Simulation summary

A15 Nb₃Si, -0.75% isotropic strain within the (001) plane; PET-OMat-S (machine-learned potential); volume per atom: 16.8 Å3/atom [measured: unstrained Nb3Si (Pm-3m): volume = 18.79 Å³/atom (diffraction)]
Co₅Ta₃ in Cmmm, -3.6% strain along [010], no Poisson relaxation; EAM (force field) (remark: doubtful: it relaxed to a cell whose proportions differ from the given one's by over 8%); E_strained − E_unstrained: 13.32 meV per atom; uniaxial tensile stress (negative in compression): -9.610 GPa
C₁₀H₄Br₂N₄S₄ in P2₁/c; LDA; computed minimum direct energy gap: 1.272 eV
AuSrO₂ in C2/m; HSE; lattice parameter along the a axis: 7.086 Å; length of lattice vector b: 9.872 Å; unit cell dimension c: 3.639 Å; density: 8.262 g cm⁻³; mean distance to the closest neighbouring atom: 2.157 Å; lattice parameter β (conventional cell): 90.06 °
GaSc₄YN₆ in P3m1; optB88-vdW (remark: doubtful: it includes the strain energy of another functional's geometry); ΔE_f: -2.02 eV per atom
Ta₂Sn₂O₇ in C2/m, +1% isotropic strain within the (001) plane; r²SCAN; computed minimum direct energy gap: 2.292 eV
Ga₂LaAg₃O₆ in C2/m, +2% axial strain in the [100] direction; HSE; volume per atom: 14.2 Å3/atom
MnCoO4 in P21; r²SCAN+D3(BJ) (remark: doubtful); ΔE_f: -1.48 eV per atom
niobium monoarsenide in Cmcm; GGA-PBEsol; ΔE_f: -0.69 eV per atom
MoTa₇ in R-3m; PET-OMat-S (machine-learned potential); ΔE_f: -0.04 eV per atom
Bi₂SbAsS₆Se₂ in P1, at the lattice parameters of In₂SbAsS₆Se₂; r²SCAN (remark: doubtful); average electron effective mass: 1.22 m0
WTiSiC3 in P3m1; LAK; mean density of states in a window of roughly ±0.2 eV centred on E_F: 0.359 states/eV per atom